We ran DFT (r2SCAN) on tetragonal MnRhIr (P4/mmm) and found that its maximum atomic magnetic moment μ_max is 3.50 μB, its magnetisation μ0M is 0.00 T, its magnitude of the spin polarization at the Fermi level is 0.0 % and its ferromagnetic stabilization energy relative to the lowest competing magnetic order is -352 meV per magnetic atom. When trigonal Li2TcI6 (P-31m) is calculated with r2SCAN+rVV10, the V/N is 33 Å³ per atom. We ran DFT-PBE on simple hexagonal phosphorus and found that its ρ_calc is 3.48 g cm⁻³, its energy relative to the most stable decomposition products is 471 meV per atom, its cohesive energy Ec is 3.04 eV per atom and its electronic DOS g(EF) is 0.42 per eV per atom. In experiments on P (cubic P4, I-43m), the density is 1820 kg/m³ (298 K). In experiments on P (white (P4 molecular), I-43m), the cohesive energy is 316.5 kJ/mol (standard enthalpy of atomization). We ran DFT (r2SCAN) on EuAl3 (Pm-3m) and found that its total magnetic moment per atom is 0.0 μB per atom. When triclinic Cr2F5 (chromium(II,III) fluoride) (P-1) is calculated with DFT (r2SCAN), the maximum atomic magnetic moment μ_max is 2.81 μB, the magnetisation μ0M is 0.00 T and the ferromagnetic stabilization energy relative to the lowest competing magnetic order is -117 meV per magnetic atom. Experiment gives Cr2F5 (C2/c) an ordered moment of 2.66 μB (for Cr, 2 K, neutron powder diffraction). We ran DFT (r2SCAN) on hexagonal KZnP (P63/mmc) and found that its ρ_calc is 3.10 g cm⁻³, its energy relative to the most stable decomposition products is -106 meV per atom and its cohesive energy Ec is 2.50 eV per atom. When wurtzite ZnSe (P63mc) is calculated with DFT-PBE, the ρ_calc is 5.08 g cm⁻³, the energy relative to the most stable decomposition products is -463 meV per atom and the cohesive energy Ec is 2.57 eV per atom. Experimentally, it has a density of 5.266 g/cm³ (wurtzite). Experimentally, ZnSe (F-43m) has a cohesive energy of 2.71 eV per atom. We ran hybrid DFT (HSE06) on orthorhombic Sr2Sn (Pnma) and found that its V/N is 38 Å³ per atom. Experiment gives it a volume of 37.95 Å³/atom (diffraction). When monoclinic Sr2ScReO6 (P21/c) is calculated with DFT (r2SCAN), the degree of spin polarisation of a current flowing in the best direction is 0.0 %, the largest altermagnetic band splitting is 0.00 eV, the mean altermagnetic spin-splitting energy ⟨ΔE⟩ is 0.000 eV and the E(lowest non-altermagnetic order) − E(lowest altermagnetic order) is -42.4 meV per magnetic atom. When monoclinic InAlP2 (Cm) is calculated with HSEsol, the theoretical VBM–CBM gap is 2.4 eV. When Al0.5In0.5P (alloy, F-43m) is measured, the smallest direct gap is 2.61 eV (film, 6e+17 carriers per cm³, p-type cladding layer in laser structure, photoreflectance). When cubic RhSbTe (P213) is calculated with DFT (r2SCAN), the total magnetic moment per atom is 0.0 μB per atom. We ran DFT (r2SCAN) on tetragonal BaPd2As2 (I4/mmm) and found that its V/N is 22 Å³ per atom. When La2Y3P4 (R-3m) is calculated with DFT (r2SCAN), the ρ_calc is 4.61 g cm⁻³ and the cohesive energy Ec is 5.37 eV per atom. We ran DFT (r2SCAN) on orthorhombic Ba4TiSnO8 (Cmmm) and found that its heat of formation is -2.9 eV per atom. We ran DFT (r2SCAN) on tetragonal Ra2SrMoO6 (I4/m) and found that its total magnetic moment per atom is 0.0 μB per atom. When hexagonal niobium disilicide is calculated with DFT (r2SCAN), the ρ_calc is 5.67 g cm⁻³, the energy relative to the most stable decomposition products is -124 meV per atom and the electronic DOS g(EF) is 0.34 per eV per atom. As measured, it has a density of 5.5 g/cm³ (hexagonal). We ran hybrid DFT (HSE06) on LuCu5S4 (P2/m) and found that its total magnetic moment per atom is 0.0 μB per atom. We ran r2SCAN+U on rhombohedral K3Mn2F9 (R3m) and found that its total magnetic moment per atom is 0.6 μB per atom. We ran DFT-PBE on tetragonal UCoC2 (P4/nmm) and found that its maximum atomic magnetic moment μ_max is 0.42 μB, its magnetisation μ0M is 0.00 T, its magnitude of the spin polarization at the Fermi level is 0.0 % and its ferromagnetic stabilization energy relative to the lowest competing magnetic order is -3 meV per magnetic atom. We ran r2SCAN+rVV10 on monoclinic CuGaI4 (Pc) and found that its theoretical VBM–CBM gap is 2.0 eV. We ran DFT (r2SCAN) on rhombohedral SnCN2 (R-3m) and found that its total magnetic moment per atom is 0.0 μB per atom. When monoclinic LiCrHfSe4 (P2/m) is calculated with DFT (r2SCAN), the V/N is 22 Å³ per atom. When tetragonal TlFeO2 (I-42d) is calculated with r2SCAN linear response, the linear-response magnon bandwidth W is 179 meV, the Weiss temperature from linear-response exchange parameters is -1484 K and the magnon velocity from linear response is 55.7 km s⁻¹. When HgAuSCl (P21/m) is calculated with r2SCAN+D3, the total magnetic moment per atom is 0.0 μB per atom.